Computed values

According to SevenNet-0 (machine-learned potential), ordered Ga0.5Al0.5N [P4/mmm, #123] ((001)-plane biaxial strain: +0.8%) has an atomic volume of 9 A^3/atom.

According to AM05, ordered NiSi0.25Ge0.75 [Pm, #6] (+2% strain along [001], no Poisson relaxation) has a N(E) within ~0.2 eV of EF of 0.318 states/eV per atom.

According to DFT (LDA), MgInAlO4 [R3m, #160] has a calculated band gap of 2.6 eV.

At the PET-OMat-S (machine-learned potential) level, AuCuSn2 [Pmma] shows an atomic volume of 22 A^3/atom.

At the DFT-r2SCAN level, Y5Pb3 [P63/mcm, #193] (under biaxial strain of +3% in the (10-10) plane, other dimensions fixed) shows an average nearest-neighbor distance of 3.173 angstrom, a shortest Y–X distance (X in the first shell) of 3.116 angstrom and a longest center-to-vertex distance in the Y coordination polyhedron of 4.076 angstrom.

According to PET-OMat-S (machine-learned potential), La2NiVO6 [P4/mmm, #123] has an elastic modulus C44 of 14.85 GPa and a polycrystalline Poisson's ratio ν (Hill average) of 0.376.

At the rev-vdW-DF2 level, PbSnI4 [R-3m, #166] ((0001)-plane biaxial strain: +0.5%) shows a hole effective mass (harmonic mean over directions) of 0.857 m_e, an E_strain of 0.168 meV per atom and an average in-plane normal stress (+ tensile, − compressive) of 0.139 GPa.

According to PBE+D3(BJ), WMo2ReS8 [P3m1, #156] ((0001)-plane biaxial strain: +1%) has an atomic volume of 17 A^3/atom.

At the SevenNet-l3i5 (machine-learned potential) level, NiAs-type chromium(II) telluride shows an atomic volume of 23 A^3/atom. Measurements on it find a volume of 21.31 Å³/atom (diffraction).

According to GW (G0W0 from PBE), HfZrS4 [P-4m2] has a calculated lowest direct band-gap energy E_dir of 1.441 eV.

According to HSE06@PBE, Sn2SiGeO8 [Pmmm] has a calculated band gap of 2.9 eV.

At the PBEsol0 level, GeSnO3 [Amm2] shows a calculated band gap of 2.5 eV.